Calculated properties

| crystal | symmetry | observed | theory | volume [Å³/atom] |
|---|---|---|---|---|
| Sr2RhC2 | #164 | - | r2SCAN meta-GGA | 21 |
| FeMoCl6 | #146 | - | r²SCAN+U+rVV10 | 22 |
| K4SeS2 | #166 | - | r²SCAN+rVV10 | 31 |
| ordered YMg0.5Zn0.5Co2 | #25 | - | r2SCAN meta-GGA | 17 |
| GdCo2Si2 | #139 | - | DFT (PBE) | 15 |
| sulfur dibromide | #82 | - | r²SCAN+D4 | 36 |
| fluorite protactinium dioxide | - | volume 14.00 Å³/atom (diffraction) | DFT (PBE) | 14 |
| Ni3Sb2S2 | R-3c | - | r2SCAN meta-GGA | 17 |
| Mg2CrReO6 | R3 | - | r²SCAN+rVV10 | 10 |
| TaW2B4 | Immm | - | DFT (PBE) | 10 |
| CeNiGe | Pnma | volume 18.83 Å³/atom (diffraction) | r2SCAN meta-GGA | 19 |
| Cs4P2O7 | #8 | - | r2SCAN meta-GGA | 23 |
| Cs2CuAuS2 | C2/m | - | r²SCAN+rVV10 | 31 |
| K2Au3Tl | P63/mmc | - | r2SCAN meta-GGA | 25 |
| Na5Co2F12 | #2 | - | r²SCAN+U | 13 |
| Hg3S2I2 | #199 | - | HSE06+D3 | 31 |
| Ra2MgWO6 | Fm-3m | - | r2SCAN meta-GGA | 14 |
| LiGa2IBr6 | #1 | - | r²SCAN+rVV10 | 33 |
| TlMo3Se3 | #176 | - | DFT (PBEsol) | 22 |
| Na3PaSe4 | P2/c | - | r²SCAN+rVV10 | 26 |
| KNiPO4·3H2O | #143 | - | r²SCAN+U+rVV10 | 9 |
| MgMn2Ga2Si | #99 | - | r²SCAN+rVV10 | 16 |
| AlSbO3 | #148 | - | r²SCAN+D4 | 14 |
| NbSe2Br2 | #12 | volume 25.58 Å³/atom (293 K, diffraction) | r²SCAN+D4 | 26 |